DFT results

When hexagonal Ce2O3 is calculated with revTPSS, the average volume per atom is 15 Å^3/atom. Experimentally, Ce2O3 (P321) has a volume of 15.80 Å³/atom (diffraction).
When LuNiC2 in Amm2 is calculated with HSEsol, the average volume per atom is 11 Å^3/atom.
When herzenbergite (SnS) is calculated with HSEsol, the average volume per atom is 24 Å^3/atom. Experiment gives it a volume of 24.31 Å³/atom (diffraction).
When Cu2O(SO4) in C2/m is calculated with BEEF-vdW, the average volume per atom is 13 Å^3/atom. As measured, Cu2O(SO4) (C2/m) has a volume of 11.94 Å³/atom (diffraction).
When Pd3Pb in Pm-3m is calculated with DFT-PBE, the average volume per atom is 17 Å^3/atom. In experiments on it, the volume is 16.16 Å³/atom (diffraction).
When K3Ta2AsS11 in Cc is calculated with r²SCAN0, the average volume per atom is 25 Å^3/atom. When K3Ta2AsS11 (Cc) is measured, the volume is 24.22 Å³/atom (100 K, diffraction).
When Ba2B10O17 in P-1 is calculated with r²SCAN+rVV10, the average volume per atom is 10 Å^3/atom. Experimentally, it has a volume of 10.64 Å³/atom (296 K, diffraction).
When ceria (CeO2) in Fm-3m is calculated with MS2, the average volume per atom is 13 Å^3/atom. In the lab, it shows a volume of 13.20 Å³/atom (diffraction).
We ran DFT (LDA) on Cu2ZnSiS4 in Pmn21 and found that its average volume per atom is 17 Å^3/atom. When it is measured, the volume is 18.26 Å³/atom (296 K, diffraction).
We ran r²SCAN-L on AsI3 in R-3 and found that its average volume per atom is 42 Å^3/atom. Experiment gives AsI3 (R-3) a volume of 40.19 Å³/atom (diffraction).
When Zr2Co in I4/mcm is calculated with RPBE, the average volume per atom is 19 Å^3/atom. When it is measured, the volume is 18.62 Å³/atom (diffraction).
When Zn2In2S5 in R3m is calculated with vdW-DF-cx, the average volume per atom is 22 Å^3/atom. Experiment gives Zn2In2S5 (R3m) a volume of 22.00 Å³/atom (diffraction).
When K3B6O10Br in R3m is calculated with AM05, the average volume per atom is 13 Å^3/atom. When it is measured, the volume is 13.12 Å³/atom (296 K, diffraction).
We ran optB86b-vdW on α-CaF2 and found that its average volume per atom is 13 Å^3/atom. In the lab, it shows a volume of 13.59 Å³/atom (diffraction).
We ran rev-vdW-DF2 on filled skutterudite CeFe4P12 and found that its average volume per atom is 14 Å^3/atom.
When α-AlO(OH) is calculated with vdW-DF3-opt2, the average volume per atom is 7 Å^3/atom. Experiment gives AlO(OH) (Pnma) a volume of 7.38 Å³/atom (diffraction).